DFT results

Task: estimate the PBE result for cubic Ag$_2$NiSn in Fm$\bar{3}$m, No. 225.
Answer: density of states within about 0.2 eV of the Fermi level 0.540 states/eV per atom and mean Fermi velocity 5.953 10⁵ m/s

Q: What does PET-OMAD-S (machine-learned potential) give for NbMoS2Se2 in P3m1 (remark: doubtful: it includes the strain energy of another functional's geometry)?
A: The energy of formation is -0.91 eV per atom.

Task: estimate the GFN1-xTB (tight binding) result for trigonal WNbS$_2$Se$_2$ in P3m1, No. 156.
Answer: lowest optical phonon at the zone centre (negative if imaginary) 15.46 cm⁻¹

Task: estimate the SevenNet-l3i5 (machine-learned potential) result for rhombohedral MgZnGe$_2$O$_6$ in R3, No. 146 (on the lattice of MgZnSn2O6).
Answer: elastic constant C44 23.93 GPa, Poisson's ratio (Hill average) 0.200, longitudinal speed of sound in a polycrystal 4.631 km/s, transverse speed of sound in a polycrystal 2.836 km/s and elastic Debye temperature 409.1 K

Task: estimate the GFN1-xTB (tight binding) result for orthorhombic WMo$_2$VS$_8$ in Imm2, No. 44 (remark: doubtful: it relaxed to a cell whose proportions differ from the given one's by over 8%).
Answer: bulk modulus 50 GPa

Task: estimate the PBEsol result for orthorhombic FeCo$_2$Ni$_4$Au in Pmm2, No. 25 (+1% biaxial strain in the (100) plane).
Answer: net moment 1.03 μB per atom

Task: estimate the r²SCAN result for monoclinic RbYAl$_8$ in C2/m, No. 12.
Answer: density of states within about 0.2 eV of the Fermi level 0.220 states/eV per atom

Q: What does rev-vdW-DF2 give for monoclinic Na$_3$BN$_2$ in P2$_1$/c, No. 14?
A: The hole mass (harmonic mean over directions) is 3.140 m_e.

Q: What does PBEsol give for a sheet of Sb6STe8 (+1.6% biaxial strain in its plane)?
A: The electron affinity is 4.62 eV.

Task: estimate the r²SCAN result for trigonal Zn$_2$SSe in P3m1, No. 156 (+1.6% biaxial strain in the (0001) plane, other dimensions held).
Answer: mean distance to the nearest neighbour 2.393 Å, shortest distance from Se to its first shell of neighbours 2.446 Å and longest distance from Se to its first shell of neighbours 2.474 Å

Q: What does PBEsol give for NbWP2Cl2 in P-6m2 (remark: doubtful: it includes the strain energy of another functional's geometry)?
A: The energy of formation is -0.12 eV per atom.

Q: What does PBE give for zinc-blende cobalt mononitride (-3.6% uniaxial strain along [111])?
A: The volume is 9.5 Å³ per atom.

Q: What does PET-OMat-S (machine-learned potential) give for monoclinic RbKHo$_2$S$_4$ in C2/m, No. 12?
A: The lowest optical phonon at the zone centre (negative if imaginary) is 69.57 cm⁻¹.

Task: estimate the Stillinger-Weber (force field) result for trigonal CdHgTe$_2$ in P3m1, No. 156.
Answer: volume 33.8 Å³ per atom

Task: estimate the HSE03 result for hexagonal boron monophosphide (BP) in P$\bar{6}$m2, No. 187 (started as WC type).
Answer: calculated band gap 0.00 eV
In experiments on BP (F-43m), the band gap is 2.1 eV.

Q: What does PBE+U give for Mg7Gd13Co4 in R3m?
A: The largest spin moment on one atom is 7.140 μB.